Computed values

Task: estimate the GGA-PBEsol result for V2STe2 (space group No. 187) (ISPIN = 1).
Answer: cell length a 3.740 Å, c-axis length 8.696 Å, mass density 6.135 g/cm³ and nearest-neighbor distance averaged over all atoms 2.485 Å

Task: estimate the GGA-PBE result for Pt3NiGeSi3 (space group No. 6) (under an applied pressure of 4 GPa).
Answer: cell length a 5.549 Å, b-axis length 3.547 Å, c-axis length 5.955 Å, mass density 11.35 g/cm³, nearest-neighbor distance averaged over all atoms 2.385 Å and minimum distance from Ge to its nearest neighbors 2.432 Å

Task: estimate the GGA-PBE result for HfTiSi4 (space group No. 38).
Answer: cell length a 3.617 Å, b-axis length 3.612 Å, c-axis length 14.13 Å, mass density 6.093 g/cm³ and nearest-neighbor distance averaged over all atoms 2.537 Å

Task: estimate the GGA-PBEsol result for Mn2SnS4 (space group Cmmm) (-2.4% biaxial strain in the (001) plane).
Answer: cell length a 6.967 Å, b-axis length 9.964 Å, c-axis length 3.657 Å, mass density 4.669 g/cm³, nearest-neighbor distance averaged over all atoms 2.505 Å and minimum distance from S to its nearest neighbors 2.491 Å
Measurements on Mn2SnS4 (Cmmm) find a = 7.407, b = 10.475, c = 3.667 Å (single crystal, single-crystal and powder X-ray diffraction, on the paper's own axes). Measurements on unstrained Mn2SnS4 (tetragonal) find a density of 4.15 g/cm³ (calculated from X-ray cell).

Q: What does GGA-PBEsol give for CoPtPdNi (space group No. 6) (-1% isotropic strain within the (001) plane)?
A: The cell length a is 5.268 Å, the b-axis length is 2.633 Å, the c-axis length is 7.758 Å, the mass density is 13.74 g/cm³, the nearest-neighbor distance averaged over all atoms is 2.585 Å and the minimum distance from Ni to its nearest neighbors is 2.567 Å.

Task: estimate the GGA-PBE result for hexagonal MgB2 (under uniaxial strain of +4.5% in the [1-100] direction).
Answer: cell length a 3.175 Å, c-axis length 3.508 Å, mass density 2.558 g/cm³, nearest-neighbor distance averaged over all atoms 2.033 Å, minimum distance from Mg to its nearest neighbors 2.498 Å and longest Mg bond length in the first coordination shell 2.564 Å
Experiment gives unstrained MgB2 (P6/mmm) a density of 2.63 g/cm³ (X-ray density). Experiment gives unstrained MgB2 (hexagonal, P6/mmm) a = 3.086, c = 3.521 Å.

Q: What does r2SCAN meta-GGA give for HfZr3N4 (space group No. 12) (under uniaxial strain of +0.8% in the [010] direction)?
A: The cell length a is 10.69 Å, the b-axis length is 3.254 Å, the c-axis length is 5.589 Å, the mass density is 8.812 g/cm³, the nearest-neighbor distance averaged over all atoms is 2.260 Å and the minimum distance from Zr to its nearest neighbors is 2.290 Å.

Task: estimate the r2SCAN meta-GGA result for Ag6InSi (space group No. 123) (+0.5% isotropic strain within the (001) plane).
Answer: cell length a 4.149 Å, c-axis length 8.162 Å, mass density 9.336 g/cm³, nearest-neighbor distance averaged over all atoms 2.870 Å, minimum distance from In to its nearest neighbors 2.934 Å and longest In bond length in the first coordination shell 2.973 Å